DFT results

At the r2SCAN level, NbSe₂ [No. 12] shows a volume of 23.0 Å³ per atom. When NbSe2 (P-6m2) is measured, the volume is 21.56 Å³/atom (diffraction).
At the PBEsol against the same mixture level, SrPd9As2P3 [P63/mmc] (compare: mixture) shows an energy in PBEsol above the mixture of its competing phases of 27 meV per atom.
According to HSE06, Cu₂HgI₄ [No. 82] has a calculated band gap of 1.74 eV. Measurements on Cu2HgI4 (I-42m) find a band gap of 1.96 eV (film, optical measurement).
At the derived from HSE06 and from r2SCAN's bands fitted to HSE06's (with spin-orbit coupling) level, LaInI4 [C2/m] shows a calculated band gap with spin-orbit coupling of 1.99 eV.
At the time-dependent LDA level, Cs₂NaAlCl₆ [No. 225] shows a main peak of electron energy loss by TDDFT of 21.6 eV.
According to HSE06, WSCl₄ [No. 2] has a calculated band gap of 2.81 eV.
According to r2SCAN, MgAgP [No. 216] has a volume of 18.9 Å³ per atom.
At the r2SCAN level, Mg₂RuH₆ [No. 148] shows a volume of 8.1 Å³ per atom.
According to r2SCAN+rVV10, NaPb2SbTe4 [C2/m] has a density of 6.80 g/cm³, an energy above competing phases of 3 meV/atom and a cohesive energy of 3.03 eV/atom.
According to r2SCAN, LiMgPd [No. 129] has a share of sunlight that a flat surface absorbs of 25 %, a plasmonic quality −ε1/ε2 at 800 nm of 1.07, a reflectance at 800 nm of 78 %, a transmittance of daylight through a film 10 nm thick of 41 %, a contrast of the reflectance between polarisations at 800 nm of 14 points and a ratio of the second-greatest to the greatest of the three principal plasma energies of 1.
According to r2SCAN, of the electrons alone, at long wavelengths, Cs2Ca2W3O12 [P213] has a refractive index of 1.626 and a birefringence of 0.000.
According to Boltzmann equation in PET-MAD, on a structure that the potential relaxed and DFT didn't, Ca₂HgF₆ [No. 164] (temperature: 300) has a mean lattice thermal conductivity at 300 K by the Boltzmann equation in a learned potential of 2.83 W/(m K), a lattice thermal conductivity in its best direction at 300 K by the Boltzmann equation in a learned potential of 3.06 W/(m K), a lattice thermal conductivity in its worst direction at 300 K by the Boltzmann equation in a learned potential of 2.38 W/(m K), a ratio of the best direction's lattice thermal conductivity to the worst's at 300 K by the Boltzmann equation in a learned potential of 1.28, a mean lattice thermal conductivity with one isotope of each element at 300 K by the Boltzmann equation in a learned potential of 2.85 W/(m K) and a mean width of the phonons, as a share of their frequency, at 300 K by the Boltzmann equation in a learned potential of 6.0 %.
At the r2SCAN level, TlIn(BO3)2 [R-3] shows an electronic permittivity by r2SCAN of 3.88.
At the r2SCAN level, Li₂ZnTi₃O₈ [No. 160] shows a formation energy of -2.88 eV per atom.
According to r2SCAN, CaSnO₃ [No. 63] has a volume of 12.2 Å³ per atom. Experiment gives CaSnO3 (Pm-3m) a volume of 10.97 Å³/atom (diffraction).
At the PBEsol, for the best-conducting or the mean polarisation level, LiSn₂ [No. 123] (wavelength: 800, thickness: 10) shows an energy of the lowest plasmon for the best-conducting or the mean polarisation of 13.11 eV.
At the PBEsol level, Sr2TaReO6 [Fm-3m] (wavelength: 633, thickness: 10) shows a least plasma energy over polarisations of 3.91 eV, a width of the clear window above the lowest plasmon of 0.21 eV, a reflectance at 633 nm of 55 %, a plasmonic quality −ε1/ε2 at 633 nm of 0.39, a lightness L* of 76 and a redness a* of -10.
At the r2SCAN+rVV10 level, AgI₂Cl [No. 8] shows a formation energy of -0.27 eV per atom.
At the r2SCAN level, Li₁₀Sc₃TeBr₁₇ [No. 120] shows an energy above competing phases of 27 meV/atom.
According to r2SCAN+rVV10, NaAgCrO₄ [No. 62] has a formation energy of -1.64 eV per atom.
At the r2SCAN level, ThTc₂ [No. 227] shows a net magnetic moment of 0.38 μB per atom.
At the r2SCAN+rVV10 level, PtP2I2 [P21/c] shows a formation energy of -0.39 eV per atom.
At the a calculation of effective masses (r2SCAN on HSE06's structure, without spin-orbit coupling) level, Rb₄CdSbCl₃ [No. 31] (remark: or more) shows a hole mass in the heaviest direction of 50 mₑ.
According to r2SCAN+rVV10, Sn₂GeBr₆ [No. 12] has a volume of 29.4 Å³ per atom.